Simulation summary

AuNi2PtSi4 (#6) by SevenNet-0 (machine-learned potential) -> lowest zone-center optical phonon frequency (negative if imaginary) 44.03 1/cm
Ag3Sb (#59), biaxially strained by +1% in the (010) plane by GGA-PBEsol -> density of states within about 0.2 eV of the Fermi energy 0.230 states/eV per atom, E(ε) − E(0) 1.440 meV/atom, mean biaxial stress (tension positive) 1.225 GPa
TiMoN2 (P-3m1) by SevenNet-l3i5 (machine-learned potential) -> G_Hill 84.28 GPa, Young's modulus (Voigt–Reuss–Hill average) 228.9 GPa, c11 379.9 GPa, c12 222.8 GPa, c13 160.6 GPa, c33 583.0 GPa
Si2Sn (#191) by r²SCAN -> density ρ 4.779 g/cc, ⟨dNN⟩ 2.634 Å, a 4.112 Å, minimum Sn–neighbor distance d_min 3.153 Å
NbO8TaV2 (#12), +3% biaxial strain in (100), no Poisson relaxation by DFT-LDA -> ⟨dNN⟩ 2.001 Å, minimum distance from O to its nearest neighbors 1.991 Å, longest O–neighbour distance in the first coordination sphere 2.024 Å
L12 InPt3 (#221), biaxially strained by +0.8% in the (111) plane by GGA-PBEsol -> volume 16.0 Å³/atom [observed: unstrained InPt3 (Pm-3m): volume = 15.86 Å³/atom (diffraction)]
AlCo2Cu (#123) by GGA-PBE -> basal-plane Drude plasma energy ħω_p 4.497 eV, unscreened plasma frequency along c 3.752 eV, direction-averaged ρλ 8.202 10⁻¹⁶ Ω m², ρλ figure of merit for basal-plane transport 7.320 10⁻¹⁶ Ω m², ρλ figure of merit for c-axis transport 10.81 10⁻¹⁶ Ω m², Voigt-Reuss-Hill Poisson ratio ν_VRH 0.306
rock-salt FNa (#225), under uniaxial strain of -1% in the [110] direction by GGA-PBE -> volume 12.9 Å³/atom [observed: unstrained FNa (Fm-3m): volume = 12.44 Å³/atom (303 K, diffraction)]
Ca6CdSr (#123), biaxially strained by -0.8% in the (001) plane by GGA-PBEsol -> density of states within about 0.2 eV of the Fermi energy 1.099 states/eV per atom, E(ε) − E(0) 0.371 meV/atom, mean biaxial stress (tension positive) -0.127 GPa
GaMg4Sb (#166) by PET-OMAD-S (machine-learned potential) -> G_Hill 27.83 GPa, Young's modulus (Voigt–Reuss–Hill average) 68.92 GPa, c11 80.02 GPa, c12 25.16 GPa, c13 25.63 GPa, c33 82.06 GPa
Fe6NiO8 (#2) by PBE+U -> net magnetic moment μ 0.00 Bohr magnetons per atom
Co2Ge2IrPd (#187) by GGA-PBEsol -> net magnetic moment μ 0.39 Bohr magnetons per atom
HfO6Sr2Zr (#38) by GGA-PBEsol -> volume 14.0 Å³/atom
Ag2Ni3Sn2 (C2/m) by rSCAN -> volume 17.0 Å³/atom
Ga2Y (#191) by PET-OMat-S (machine-learned potential) -> c44 55.73 GPa, Voigt-Reuss-Hill Poisson ratio ν_VRH 0.206, longitudinal wave speed cL in a polycrystal 4.704 km/s, speed of sound (shear waves, polycrystal) 2.862 km/s, θD from elastic constants 340.4 K
GeMoSi3Ti3 (#25) by PET-MAD-S 1.6 (machine-learned potential) -> lowest zone-center optical phonon frequency (negative if imaginary) -110.5 1/cm